According to MACE-MPA-0 (machine-learned potential), ordered Hf0.5Zr0.5SiO4 (space group No. 119) has a volume per atom of 11 Å³/atom.
When Y2Si2O7 (C2/m) is measured, the volume is 12.91 Å³/atom (100 K, diffraction). According to PET-MAD-S 1.6+D3(BJ) (machine-learned potential), beta-yttrium disilicate (space group No. 12) has a volume per atom of 13 Å³/atom.
At the PBE level, TaAl5 (space group No. 167) shows a volume per atom of 16 Å³/atom.
In experiments on BiFeO3 (R3c) at ambient pressure, the volume is 12.47 Å³/atom (295 K, diffraction). At the MACE-MPA-0 (machine-learned potential) level, rhombohedral BiFeO3 (space group R3c) (at 2 GPa) shows a volume per atom of 13 Å³/atom.
According to MACE-MPA-0 (machine-learned potential), ordered Si0.5Sn0.5 (space group No. 160) has a volume per atom of 27 Å³/atom.
At the PBEsol level, Hf2ZrSiO8 (space group No. 119) ((001) plane strained biaxially by +1.5%) shows a volume per atom of 12 Å³/atom.
At the PBE level, WAlN2 (space group No. 156) shows a volume per atom of 11 Å³/atom.
According to SevenNet-l3i5 (machine-learned potential), ordered AlP0.2As0.4Sb0.4 (space group No. 44) has a volume per atom of 26 Å³/atom.
At the PBE level, AlNO4 (space group No. 154) shows a volume per atom of 10 Å³/atom.
In experiments on KSnAs (P63mc), the volume is 31.13 Å³/atom (diffraction). According to MS2, KSnAs (space group P63mc) has a volume per atom of 31 Å³/atom.
At the PBE level, ordered Mg0.5Cd0.5TiO3 (space group No. 146) shows a volume per atom of 11 Å³/atom.
At the PBEsol level, ordered Mg0.25Cd0.25Zn0.5O (space group No. 156) shows a volume per atom of 13 Å³/atom.
According to PET-MAD-S 1.6 (machine-learned potential), Pb2C (space group No. 74) has a volume per atom of 25 Å³/atom.
According to LDA, VNbCSi (space group No. 160) has a volume per atom of 12 Å³/atom.
According to MACE-MPA-0 (machine-learned potential), ordered BaHg0.5Zn0.5O2 (space group No. 3) ((100) plane strained biaxially by +1.5%) has a volume per atom of 20 Å³/atom.
At the RPBE level, HfTi5N6 (space group C2/m) shows a volume per atom of 10 Å³/atom.
At the PBEsol level, La2NiSiO6 (space group No. 123) (remark: not the ground state) shows a volume per atom of 11 Å³/atom.
According to PBEsol, PbGe3 (space group No. 8) has a volume per atom of 27 Å³/atom.
At the PBEsol level, ordered Sr0.5Ba0.5PbS3 (space group No. 121) (under 1 GPa) shows a volume per atom of 27 Å³/atom.
According to optB88-vdW, WSSe (space group No. 187) (under 3 GPa) has a volume per atom of 19 Å³/atom.
As measured, unstrained BaAgAs (P63/mmc) has a volume of 27.32 Å³/atom (diffraction). At the MACE-MPA-0 (machine-learned potential) level, BaAgAs (space group P63/mmc) (+1.5% biaxial strain in the (10-10) plane) shows a volume per atom of 29 Å³/atom.
Experimentally, Sn (I41/amd) has a volume of 27.05 Å³/atom (diffraction). At the PBE level, lonsdaleite-type tin shows a volume per atom of 37 Å³/atom.
According to PBEsol, ZrPtSi4 (space group No. 38) (under 12 GPa) has a volume per atom of 14 Å³/atom.
According to PBE+U, Gd3AuCu2 (space group Fd-3m) has a volume per atom of 22 Å³/atom.